Simulation summary

With PBE, we obtain for ZnGeN2 (No. 160) (-0.8% biaxial strain in the (0001) plane) (remark: without LO-TO splitting) a top zone-centre optical mode of 728 1/cm. Experiment gives unstrained ZnGeN2 (Pna21) a highest zone-centre phonon of 785.9 cm⁻¹ (single crystal, polarized micro-Raman). With TPSS, we obtain for SrCaSn2O6 (P4/mmm) (remark: doubtful) a hole effective mass (harmonic mean over directions) of 1.016 m_e. With revPBE, we obtain for Ti2Sn (No. 194) (remark: doubtful) a near-Fermi-level density of states (DOS, window half-width ≈ 0.2 eV) of 0.581 states/eV per atom. With PBE, we obtain for rhombohedral LaAlO3 (R-3c) (remark: doubtful: it includes the strain energy of another functional's geometry) a total-energy difference E − E_Pm-3m of -4.49 meV atom⁻¹. Calculations on B2 AuCd (Pm-3m) (+0.5% biaxial strain in the (110) plane) with LDA yield an atomic volume of 17.8 Å3/atom. When unstrained AuCd (Pm-3m) is measured, the volume is 18.30 Å³/atom (diffraction). Calculations on Co4GeSi3 (R3) with revTPSS yield a ΔH_f of -0.62 eV atom⁻¹. With PBEsol, we obtain for In5GaP6 (No. 115) a theoretical E_g of 0.65 eV. With PBE, we obtain for HfZrNbN3 (P3m1) an elastic stiffness c33 of 425.7 GPa and an elastic stiffness c44 of 195.0 GPa.